When Be₂Si₃CN₄ (#4) is calculated with DFT (r2SCAN) (remark: no self-trapped carrier was found), the energy gain upon hole self-trapping is 0.00 eV.

When NiSbO₄ (#109) is calculated with DFT (r2SCAN), the enthalpy of formation is -1.33 eV/atom.

We ran r2SCAN+rVV10 on La2MgPd2 (P4/mbm) and found that its bulk modulus B is 68 GPa.

When Bi₂Ge₃Te₆ (#12) is calculated with r2SCAN+D4, the volume per atom is 31.8 A^3/atom. In experiments on Bi2Ge3Te6 (R3m), the volume is 28.37 Å³/atom (diffraction).

When a neutral oxygen vacancy in K₃NaNi₄Si₄O₁₄ (#149) (O-rich limit) is calculated with r2SCAN+U, the defect formation enthalpy ΔHf is 6.02 eV.

We ran DFT (r2SCAN) on InAlSe₂ (#15) and found that its net spin moment is 0.00 μ_B/atom.

We ran HSE06+MBD-FI on HfTe₃ (#11) (scheme: MBD-FI, parts: layers) and found that its HSE06+MBD-FI exfoliation energy is 24.2 meV Å⁻².

We ran r2SCAN+rVV10 on LaIr₂ (#227) and found that its crystal density is 15.39 g cm⁻³, its atomisation energy per atom is 7.24 eV/atom and its DOS at EF is 0.307 per eV per atom.

When the Li₇TlAg₃₂F₄₀(100) surface (#75) is calculated with DFT (r2SCAN), the specific surface energy is 0.47 J/m².

We ran the study of doping limits (r2SCAN+rVV10, against HSE06's band edges) on InGaTeSe (P63mc) and found that its VBM-referenced Fermi energy at the hole-doping limit is -0.73 eV and its E_CBM − E_pin for n-type doping is -0.28 eV.

When interstitial Au in AlTaO4 (Pbcn) is calculated with the study of a defect (r2SCAN, against HSE06's band edges), the E_f(defect) at EF = (EV + EC)/2 for the most favorable chemical potentials is 5.80 eV and the formation energy of interstitial Au at mid-gap, referenced to elemental Au is 5.80 eV.

When LiAl₃ON₃H (#12) is calculated with hybrid DFT (HSE06), the calculated band-gap energy is 5.32 eV.

We ran DFT (r2SCAN) on a neutral oxygen vacancy in Nb₂Mo₂O₁₁ (#31) and found that its total magnetic moment difference (cell with one vacancy minus perfect cell) is 1.08 Bohr magnetons.

We ran DFT (r2SCAN) on Zr₂Si₃As (#63) and found that its enthalpy of formation is -0.75 eV/atom.

When Ra₄RuO₆ (#139) is calculated with hybrid DFT (HSE06), the calculated band-gap energy is 0.00 eV.

When YAl3O6 (C2/c) is calculated with hybrid DFT (HSE06), the calculated Eg^dir is 6.54 eV.

We ran hybrid DFT (HSE06) on Mg9Sb2AsN3 (P-3m1) and found that its calculated Eg^dir is 1.78 eV.

We ran r2SCAN+rVV10 on CsAlWSi₂N₅ (#1) and found that its volume per atom is 21.4 A^3/atom.

We ran DFT (r2SCAN) on Pd₅Se₂ (#15) and found that its modulus of rigidity is 26 GPa and its E is 72 GPa.

We ran r2SCAN+rVV10 on Cd2BeTe3 (Cmc21) and found that its net spin moment is 0.00 μ_B/atom.

When Ca₆La₁₄BeSn₇O₄₂ (#146) is calculated with DFT (r2SCAN), the crystal density is 6.14 g cm⁻³, the energy above the convex hull of competing phases is 56 meV atom⁻¹ and the atomisation energy per atom is 6.11 eV/atom.

When Ca2Zr10Sb2N5 (I-4m2) is calculated with DFT (r2SCAN), the enthalpy of formation is -1.34 eV/atom.

When Ag4CuAl2F12 (P-1) is calculated with r2SCAN+rVV10, the volume per atom is 11.9 A^3/atom.

When double perovskite Sr₂CdTeO₆ is calculated with hybrid DFT (HSE06), the calculated Eg^dir is 3.65 eV. When it is measured, the band gap is 3.8 eV (powder, diffuse reflectance).

We ran r2SCAN+rVV10 on CsGaSe₂-mC16 (#15) and found that its minimum interband spacing to the next-higher band over near-edge electron states is 0.47 eV, its minimum directional electron effective mass is 0.44 m₀, its largest principal value of the conduction-band effective mass tensor is 3.12 m₀, its energy of the lowest opposite-spin conduction state above the conduction band minimum is 0.00 eV, its splitting between the lowest and next conduction bands at the conduction band minimum is 0.94 eV and its minimum splitting between the top two valence bands near the VBM is 0.09 eV.

We ran hybrid DFT (HSE06) on La2FeAlO6 (R-3) and found that its highest magnetic moment on any atom is 4.03 Bohr magnetons, its saturation magnetisation μ_0M_s is 0.00 T and its energy of the lowest non-ferromagnetic order relative to the ferromagnetic state is -9 meV per magnetic atom.

We ran DFT (r2SCAN) on ZrZnPb (#194) and found that its net spin moment is 0.00 μ_B/atom.

When GeC₁₁F₂₄ (#1) is calculated with rev-vdW-DF2, the crystal density is 2.19 g cm⁻³ and the energy above the convex hull of competing phases is 433 meV atom⁻¹.

When La₂OTe₂ (#59) is calculated with DFT (r2SCAN), the enthalpy of formation is -2.57 eV/atom.

When h-BN-type ZnO (#194) is calculated with DFT (r2SCAN), the enthalpy of formation is -1.57 eV/atom. Experiment gives ZnO (zincite, P63mc) a formation enthalpy of -348.28 kJ/mol, or -1.8048 eV/atom (298 K).

When GdGa15As16 (I-43m) is calculated with DFT (r2SCAN) (remark: the magnetic order is undecided), the highest magnetic moment on any atom is 7.02 Bohr magnetons, the saturation magnetisation μ_0M_s is 0.11 T and the energy of the lowest non-ferromagnetic order relative to the ferromagnetic state is 0.0 meV per magnetic atom.

When the Mn₆Ge(001) surface (#12) is calculated with RPBE (remark: relaxed again to a volume 10% smaller than its try's), the adsorption energy of atomic hydrogen at the GGA-RPBE level is -0.33 eV, the adsorption energy of atomic nitrogen at the GGA-RPBE level is -1.51 eV and the RPBE adsorption energy difference E_ads(H) − E_ads(N) is 1.18 eV.